BeTe<sub>2</sub>Zn (space group I-42d, #122)
functional: r²SCAN+rVV10
theoretical density: 5.46 g/cc
energy relative to the most stable decomposition products: 6 meV/atom
crystal binding energy relative to isolated atoms: 3.14 eV atom⁻¹

BaCd<sub>2</sub>O<sub>3</sub> (space group Pmmn, #59)
functional: HSE
calculated smallest direct band-gap energy E<sub>g</sub>,dir: 2.49 eV

GaTi<sub>3</sub>Zn<sub>2</sub> (space group Cmmm, #65)
functional: r²SCAN
theoretical density: 6.16 g/cc
energy relative to the most stable decomposition products: 12 meV/atom
crystal binding energy relative to isolated atoms: 3.67 eV atom⁻¹
total density of states (TDOS) at E<sub>F</sub>: 0.43 per eV per atom

GaO<sub>4</sub>Ru (space group P2<sub>1</sub>/c, #14)
functional: r²SCAN
calculated VBM–CBM gap: 0.47 eV

Hf<sub>7</sub>N<sub>8</sub> (space group P-1, #2), (1 -2 0) slab
functional: r²SCAN
workfunction: 2.22 eV

F<sub>13</sub>Hf<sub>2</sub>Na<sub>5</sub> (space group C2/m, #12)
functional: r²SCAN
magnetic moment: 0.00 μB/atom

B31 GeRh, (0 1 0) slab
functional: r²SCAN
surface energy: 1.57 J/m^2

Y2Ir2Ge (space group Immm), (001) surface
functional: r²SCAN
workfunction: 2.38 eV

LaMgO<sub>6</sub>SrTa (space group Pc, #7)
functional: derived from the RPA on formation and cohesion (on r²SCAN's orbitals)
RPA-calculated energy of formation per atom of oxygen: -5.65 eV

AlHf<sub>2</sub>Nb (space group Cmcm, #63), (0 0 1) slab
functional: r²SCAN
workfunction: 4.31 eV

Al2SiO5 (space group Pnnm)
functional: HSE
volume: 10.7 Å³/atom
experiment: volume = 10.71 Å³/atom (295 K, diffraction)

InTe<sub>8</sub>V<sub>4</sub> (space group F-43m, #216)
functional: r²SCAN+rVV10
magnetic moment: 0.54 μB/atom

ErGeNiSi<sub>2</sub> (space group Cmmm, #65)
functional: r²SCAN
remark: 4f moments left out
magnetic moment: 0.00 μB/atom

Mg3Rh2Cu (space group Cmmm)
functional: r²SCAN
G: 60 GPa
E-modulus: 153 GPa

As<sub>4</sub>BeMgSi<sub>2</sub> (space group I-4, #82)
functional: r²SCAN
volume: 21.1 Å³/atom

Ti2NbSi (space group P42/n)
functional: r²SCAN
G: 86 GPa
E-modulus: 218 GPa

cubic antiperovskite AsCa<sub>3</sub>N
functional: r²SCAN+rVV10
G: 58 GPa
E-modulus: 136 GPa

Cr<sub>2</sub>Fe<sub>5</sub>Li<sub>5</sub>O<sub>12</sub> (space group C2, #5)
functional: r²SCAN
calculated VBM–CBM gap: 0.43 eV

Ti10OsSb5 (space group I422)
functional: r²SCAN
volume: 18.2 Å³/atom

Au<sub>3</sub>NiSc<sub>4</sub> (space group P4/mmm, #123)
functional: r²SCAN
volume: 18.4 Å³/atom

MnAlGe (space group Fdd2), (111) surface
functional: r²SCAN
surface energy: 1.09 J/m^2

OSZn<sub>2</sub> (space group I-42d, #122)
functional: r²SCAN
relative energy of the α-NaFeO<sub>2</sub>-type phase: 317 meV/atom

NaAsTe2 (space group C2/c)
functional: diffusion Monte Carlo on cohesion (with LDA's fixed nodes, against r²SCAN+rVV10)
DMC correction to E<sub>coh</sub>: -0.13 eV atom⁻¹

V2FeSi (space group Ama2)
functional: r²SCAN
largest local moment: 1.73 μ_B
J<sub>s</sub>: 0.00 T
abs((N_↑ − N_↓)/(N_↑ + N_↓)) at E<sub>F</sub>: 0.00 %
energy gain of the FM state over the most stable alternative spin configuration: -20 meV per magnetic atom

AlCuTa (space group Amm2, #38), (1 1 3) slab
functional: r²SCAN
surface energy: 2.51 J/m^2

MnO<sub>3</sub>Sr (space group Pm-3m, #221)
functional: r²SCAN+U
calculated smallest direct band-gap energy E<sub>g</sub>,dir: 0.83 eV
experiment: MnO3Sr (4H hexagonal perovskite, P63/mmc): band gap = 2.5 eV (film, UV-Vis transmission)

ordered Sb<sub>2</sub>Se<sub>1.5</sub>S<sub>1.5</sub> (space group Pmc2<sub>1</sub>, #26)
functional: a photovoltaic cell's simulation (drift-diffusion, with HSE06's gap and AMSET on r²SCAN's bands)
open-circuit voltage under 405 nm laser illumination: 1.18 V

CaNbO<sub>4</sub> (space group P-1, #2)
functional: HSE06 with spin-orbit coupling
E<sub>g</sub>,dir − E<sub>g</sub> (HSE06+SOC): 0.06 eV
SOC-induced band gap narrowing (HSE06): 0.00 eV

BCo<sub>3</sub>GeY (space group P6/mmm, #191), (10-12) slab
functional: r²SCAN
surface energy: 2.08 J/m^2

CePd2Al2 (space group P4/nmm)
functional: r²SCAN
E<sub>form</sub>: -0.86 eV atom⁻¹

Al<sub>6</sub>FeRh<sub>5</sub> (space group P-3m1, #164)
functional: r²SCAN
G: 125 GPa
E-modulus: 312 GPa

NaCo4B4 (space group P42/n)
functional: r²SCAN
volume: 9.7 Å³/atom